First-principles data

tetragonal LaC2, -1% uniaxial strain along [110] / PBEsol / lattice parameter a: 3.878 Å / cell parameter along the c axis: 6.532 Å / crystal density: 5.509 g cm⁻³ / average nearest-neighbor distance: 1.736 Å / minimum distance from La to its nearest neighbors: 2.619 Å / maximum first-shell bond length around lanthanum: 2.835 Å; vs measured: unstrained LaC2 (C11, I4/mmm): a = 3.93, c = 6.56 Å; unstrained LaC2 (CaC2 type, I4/mmm): density 5290 kg/m³
TiTaW2 (P4/mmm, #123) / PBEsol / lattice parameter a: 4.493 Å / cell parameter along the c axis: 3.175 Å / crystal density: 15.45 g cm⁻³ / average nearest-neighbor distance: 2.751 Å
wurtzite BP, +0.8% biaxial strain in the (11-20) plane / PBEsol / lattice parameter a: 3.197 Å / cell parameter along the c axis: 5.317 Å / crystal density: 2.962 g cm⁻³ / average nearest-neighbor distance: 1.958 Å / minimum distance from B to its nearest neighbors: 1.958 Å / maximum first-shell bond length around boron: 1.988 Å; vs measured: unstrained BP (zincblende, F-43m): density 2.94 g/cm³
scheelite-type BaMoO4 / PBEsol / lattice parameter a: 5.576 Å / cell parameter along the c axis: 12.61 Å / crystal density: 5.036 g cm⁻³ / average nearest-neighbor distance: 1.932 Å / minimum distance from Mo to its nearest neighbors: 1.776 Å / maximum first-shell bond length around molybdenum: 1.776 Å; vs measured: a = 5.58, c = 12.82 Å (scheelite, synchrotron powder X-ray diffraction), density 4.975 g/cm³ (scheelite)
fluorite-type AuGa2, at 2.5 GPa / PBEsol / lattice parameter a: 6.032 Å / crystal density: 10.18 g cm⁻³ / average nearest-neighbor distance: 2.612 Å / minimum distance from Au to its nearest neighbors: 2.612 Å / maximum first-shell bond length around gold: 2.612 Å / volume change: -2.596 %; vs measured: AuGa2 (C1, Fm-3m) at ambient pressure: a = 6.076 Å
B2PSb (R3m, #160) / PBEsol / lattice parameter a: 3.452 Å / cell parameter along the c axis: 17.00 Å / crystal density: 4.952 g cm⁻³ / average nearest-neighbor distance: 2.026 Å / minimum distance from P to its nearest neighbors: 1.926 Å / maximum first-shell bond length around phosphorus: 2.081 Å
γ-TiCu / PBEsol / lattice parameter a: 3.078 Å / cell parameter along the c axis: 5.835 Å / crystal density: 6.693 g cm⁻³ / average nearest-neighbor distance: 2.565 Å / minimum distance from Ti to its nearest neighbors: 2.604 Å / maximum first-shell bond length around titanium: 3.125 Å; vs measured: a = 3.118, c = 5.921 Å (θ-CuTi); TiCu (amorphous): density 6.25 g/cm³
α-rhombohedral B, -1% biaxial strain in the (0001) plane / PBEsol / lattice parameter a: 4.824 Å / cell parameter along the c axis: 12.51 Å / crystal density: 2.563 g cm⁻³ / average nearest-neighbor distance: 1.713 Å / minimum distance from B to its nearest neighbors: 1.663 Å / maximum first-shell bond length around boron: 1.957 Å; vs measured: unstrained B (alpha-rhombohedral, R-3m): a = 4.907, c = 12.559 Å; unstrained B (phase not stated): density 2.34 g/cm³ (298 K)
β-BaCu2S2 / r2SCAN / lattice parameter a: 3.888 Å / cell parameter along the c axis: 12.63 Å / crystal density: 5.713 g cm⁻³ / average nearest-neighbor distance: 2.565 Å; vs measured: a = 3.91 Å
zinc-blende GaSb (F-43m, #216), at 6 GPa / PBEsol / lattice parameter a: 5.923 Å / crystal density: 6.120 g cm⁻³ / average nearest-neighbor distance: 2.565 Å / minimum distance from Ga to its nearest neighbors: 2.565 Å / maximum first-shell bond length around gallium: 2.565 Å / volume change: -8.765 %; vs measured: GaSb (zincblende, F-43m) at ambient pressure: a = 6.096 Å (298 K), density 5.614 g/cm³
Al2Cu (Immm, #71) / r2SCAN / lattice parameter a: 2.765 Å / cell parameter along the b axis: 3.746 Å / cell parameter along the c axis: 8.238 Å / crystal density: 4.574 g cm⁻³ / average nearest-neighbor distance: 2.672 Å; vs measured: Al2Cu (θ, I4/mcm): density 4.27 g/cm³
TaB (Cmcm, #63) / PBEsol / lattice parameter a: 3.264 Å / cell parameter along the b axis: 8.650 Å / cell parameter along the c axis: 3.145 Å / crystal density: 14.34 g cm⁻³ / average nearest-neighbor distance: 2.134 Å; vs measured: a = 3.276, b = 8.669, c = 3.157 Å (diffraction, on the paper's own axes), density 14.19 g/cm³ (orthorhombic, theoretical density from lattice)
GaBAs2 (P-4m2, #115), +1% biaxial strain in the (001) plane / PBEsol / lattice parameter a: 3.692 Å / cell parameter along the c axis: 5.346 Å / crystal density: 5.250 g cm⁻³ / average nearest-neighbor distance: 2.224 Å / minimum distance from B to its nearest neighbors: 2.164 Å / maximum first-shell bond length around boron: 2.164 Å
VFeSb (F-43m, #216), at 8 GPa / PBEsol / lattice parameter a: 5.645 Å / crystal density: 8.440 g cm⁻³ / average nearest-neighbor distance: 2.444 Å / minimum distance from Fe to its nearest neighbors: 2.444 Å / maximum first-shell bond length around iron: 2.444 Å / volume change: -4.004 %; vs measured: VFeSb (F-43m) at ambient pressure: a = 5.82 Å (powder)
Hf2ZrC2N (P3m1, #156) / PBEsol / lattice parameter a: 3.251 Å / cell parameter along the c axis: 7.953 Å / crystal density: 11.09 g cm⁻³ / average nearest-neighbor distance: 2.279 Å
SnSi3 (P3m1, #156), -0.8% biaxial strain in the (0001) plane / r2SCAN / lattice parameter a: 3.993 Å / cell parameter along the c axis: 6.706 Å / crystal density: 3.640 g cm⁻³ / average nearest-neighbor distance: 2.414 Å / minimum distance from Sn to its nearest neighbors: 2.517 Å / maximum first-shell bond length around tin: 2.603 Å
rutile ZnF2 (P42/mnm), at 16 GPa / PBEsol / lattice parameter a: 4.501 Å / cell parameter along the c axis: 3.075 Å / crystal density: 5.510 g cm⁻³ / average nearest-neighbor distance: 1.926 Å / minimum distance from F to its nearest neighbors: 1.926 Å / maximum first-shell bond length around fluorine: 1.986 Å; vs measured: ZnF2 (P42/mnm) at ambient pressure: density 4.95 g/cm³ (298 K); ZnF2 (rutile, P42/mnm) at ambient pressure: a = 4.72, c = 3.14 Å
Al2BP3 (P3m1, #156), -1.6% biaxial strain in the (0001) plane / PBEsol / lattice parameter a: 3.577 Å / cell parameter along the c axis: 9.202 Å / crystal density: 2.569 g cm⁻³ / average nearest-neighbor distance: 2.153 Å / minimum distance from B to its nearest neighbors: 1.967 Å / maximum first-shell bond length around boron: 2.151 Å
L12 Zr3Al, at 6 GPa / PBEsol / lattice parameter a: 4.256 Å / crystal density: 6.476 g cm⁻³ / average nearest-neighbor distance: 3.010 Å / minimum distance from Zr to its nearest neighbors: 3.010 Å / maximum first-shell bond length around zirconium: 3.010 Å / volume change: -4.978 %; vs measured: Zr3Al (L1_2, Pm-3m) at ambient pressure: a = 4.37 Å; Zr3Al (Pm-3m) at ambient pressure: density 5.971 g/cm³ (X-ray density)
NaCl-type LaTe, -4.5% biaxial strain in the (111) plane / PBEsol / lattice parameter a: 6.360 Å / crystal density: 6.943 g cm⁻³ / average nearest-neighbor distance: 3.180 Å / minimum distance from La to its nearest neighbors: 3.180 Å / maximum first-shell bond length around lanthanum: 3.180 Å / (111) out-of-plane strain: 7.088 %; vs measured: unstrained LaTe (NaCl structure, Fm-3m): a = 6.42 Å (X-ray powder diffraction); unstrained LaTe (cubic, Fm-3m): density 6.68 g/cm³ (theoretical density)
naquite (FeSi), at 1.5 GPa / PBEsol / lattice parameter a: 4.397 Å / crystal density: 6.558 g cm⁻³ / average nearest-neighbor distance: 2.257 Å / minimum distance from Fe to its nearest neighbors: 2.257 Å / maximum first-shell bond length around iron: 2.697 Å / volume change: -0.609 %; vs measured: FeSi (B20 cubic chiral, P213) at ambient pressure: a = 4.486 Å (single crystal, 300 K, single-crystal X-ray diffraction); FeSi (P213) at ambient pressure: density 6.1 g/cm³
TlSe-type TlInTe2 / PBEsol / lattice parameter a: 8.405 Å / cell parameter along the c axis: 7.134 Å / crystal density: 7.571 g cm⁻³ / average nearest-neighbor distance: 3.009 Å; vs measured: a = 8.478, c = 7.186 Å (diffraction)
InAlN2 (R3m, #160) / PBEsol / lattice parameter a: 3.301 Å / cell parameter along the c axis: 16.41 Å / crystal density: 5.463 g cm⁻³ / average nearest-neighbor distance: 1.952 Å / minimum distance from N to its nearest neighbors: 1.863 Å / maximum first-shell bond length around nitrogen: 2.175 Å
Ga3NP2 (I-4m2, #119), +0.75% biaxial strain in the (001) plane / PBEsol / lattice parameter a: 3.668 Å / cell parameter along the c axis: 15.10 Å / crystal density: 4.661 g cm⁻³ / average nearest-neighbor distance: 2.191 Å / minimum distance from N to its nearest neighbors: 2.074 Å / maximum first-shell bond length around nitrogen: 2.074 Å
FeAs2 (Pnnm, #58), -1.5% uniaxial strain along [100] / PBEsol / lattice parameter a: 5.172 Å / cell parameter along the b axis: 5.930 Å / cell parameter along the c axis: 2.857 Å / crystal density: 7.795 g cm⁻³ / average nearest-neighbor distance: 2.324 Å / minimum distance from As to its nearest neighbors: 2.324 Å; vs measured: FeAs2 (Pnnm): a = 5.301, b = 5.986, c = 2.882 Å (diffraction, on the paper's own axes); unstrained FeAs2 (loellingite, Pnnm): density 7.4 g/cm³
Ge3Si (P-4m2, #115), +3% biaxial strain in the (001) plane / r2SCAN / lattice parameter a: 4.087 Å / cell parameter along the c axis: 5.482 Å / crystal density: 4.461 g cm⁻³ / average nearest-neighbor distance: 2.451 Å / minimum distance from Ge to its nearest neighbors: 2.442 Å / maximum first-shell bond length around germanium: 2.479 Å
AgAlS2 (P3m1), +1.5% uniaxial strain along [0001] / PBEsol / lattice parameter a: 3.480 Å / cell parameter along the c axis: 6.858 Å / crystal density: 4.593 g cm⁻³ / average nearest-neighbor distance: 2.404 Å / minimum distance from Ag to its nearest neighbors: 2.412 Å / maximum first-shell bond length around silver: 2.675 Å; vs measured: unstrained AgAlS2 (chalcopyrite, I-42d): density 3.94 g/cm³; unstrained AgAlS2 (P3m1): a = 3.5, c = 6.84 Å (diffraction)
Mg2Si (Fm-3m) / PBEsol / lattice parameter a: 6.324 Å / crystal density: 2.014 g cm⁻³ / average nearest-neighbor distance: 2.738 Å / minimum distance from Mg to its nearest neighbors: 2.738 Å / maximum first-shell bond length around magnesium: 2.738 Å; vs measured: a = 6.338 Å, density 1.94 g/cm³ (cubic, 298 K)
δ-Al3Ni2 / PBEsol / lattice parameter a: 3.998 Å / cell parameter along the c axis: 4.874 Å / crystal density: 4.882 g cm⁻³ / average nearest-neighbor distance: 2.420 Å; vs measured: a = 4.036, c = 4.901 Å (hexagonal), density 4.9 g/cm³
hexagonal ReB2 (P63/mmc, #194), at 12 GPa / PBEsol / lattice parameter a: 2.857 Å / cell parameter along the c axis: 7.392 Å / crystal density: 13.21 g cm⁻³ / average nearest-neighbor distance: 1.932 Å / minimum distance from Re to its nearest neighbors: 2.204 Å / maximum first-shell bond length around rhenium: 2.224 Å; vs measured: ReB2 (hexagonal, P63/mmc) at ambient pressure: a = 2.9, c = 7.478 Å (powder), density 12.68 g/cm³ (theoretical density from lattice)
cubic CdF2 / PBEsol / lattice parameter a: 5.377 Å / crystal density: 6.428 g cm⁻³ / average nearest-neighbor distance: 2.328 Å / minimum distance from Cd to its nearest neighbors: 2.328 Å / maximum first-shell bond length around cadmium: 2.328 Å; vs measured: a = 5.388 Å (cubic), density 6.33 g/cm³ (298 K)
wurtzite GaN, -3% uniaxial strain along [0001] / PBEsol / lattice parameter a: 3.202 Å / cell parameter along the c axis: 5.028 Å / crystal density: 6.229 g cm⁻³ / average nearest-neighbor distance: 1.928 Å / minimum distance from Ga to its nearest neighbors: 1.928 Å / maximum first-shell bond length around gallium: 1.939 Å; vs measured: unstrained GaN (P63mc): density 6.095 g/cm³; unstrained GaN (wurtzite, P63mc): a = 3.19, c = 5.189 Å (298 K)